DFT results

When Tc4Cu3CaO12 in Im-3 is calculated with r2SCAN+U, the gain of a non-collinear order with the crystal held is 15.0 meV per magnetic atom, the gain of a non-coplanar order over the lowest flat or collinear one is 0.0 meV per magnetic atom, the magnetisation with spins free to turn is 0.09 T and the net moment per magnetic atom with spins free to turn is 0.24 μB.

When VRu2O6 in P42/mnm is calculated with r2SCAN+U (remark: the magnetic order is undecided), the largest atomic moment is 0.93 μB, the magnetisation is 0.13 T, the size of the spin polarisation at Fermi level is 69 % and the lead of parallel spins over the best other order is -97.4 meV per magnetic atom.

When marcasite-type nickel diselenide is calculated with r²SCAN, the volume is 19 Å³ per atom. In the lab, NiSe2 (Pa-3) shows a volume of 17.65 Å³/atom (diffraction).

We ran r²SCAN on In6Nb3Si in Cm and found that its density is 7.34 g/cm³, its energy above competing phases is 89 meV/atom, its cohesive energy is 4.01 eV/atom and its states at Fermi level is 0.52 per eV per atom.

We ran r2SCAN+U on Ni2Ga2O5 in C2/m and found that its volume is 10 Å³ per atom.

We ran r2SCAN+rVV10 on MoGaSbSe5 in P-3 and found that its volume is 24 Å³ per atom.

When ZrSi2N4 in Cmce is calculated with r²SCAN, the theoretical band gap is 0.8 eV.

We ran HSE06+D3 on MoNb2O7 in C2/c and found that its theoretical least direct gap is 1.08 eV and its density is 5.68 g/cm³.

When Cs2VO9S2 in Cc is calculated with r2SCAN+U+rVV10, the shear modulus is 18 GPa and the Young's modulus is 47 GPa.

We ran r²SCAN on PtCaO2 in P4/mbm and found that its theoretical least direct gap is 0.98 eV.

We ran r²SCAN on Ga2CoPr in Cmmm and found that its bulk modulus is 89 GPa.

When Co2Rh4Be3Al2 in I4/mmm (double counting: fixed, bands: pbesol, kelvin: 600) is calculated with PBEsol+DMFT at 600 K with a fixed double counting, paramagnetic, the paramagnet's gap by DMFT is 0.0 eV, the mass enhancement by DMFT is 2.03, the electronic heat capacity coefficient γ by DMFT, per formula unit is 64.4 mJ/(mol K²), the paramagnet's largest lasting local moment along one axis by DMFT is 0.73 μB and the largest instantaneous local moment along one axis by DMFT is 1.54 μB.

When rock salt germanium(II) selenide in Fm-3m is calculated with GGA-PBEsol, the energy of formation is -0.2 eV per atom. Experiment gives GeSe (Pnma) a formation enthalpy of -50.3 kJ/mol, or -0.26066 eV/atom (298.15 K).

We ran r2SCAN+rVV10 on ScCr2As2 in P-3m1 and found that its energy of formation is -0.7 eV per atom.

We ran r2SCAN+rVV10 on Ti3Mn2 in I4/mmm and found that its energy of formation is -0.1 eV per atom.

We ran r2SCAN+rVV10 on BeCd2Te3 in P42/mnm and found that its density is 5.43 g/cm³, its energy above competing phases is 73 meV/atom and its cohesive energy is 2.77 eV/atom.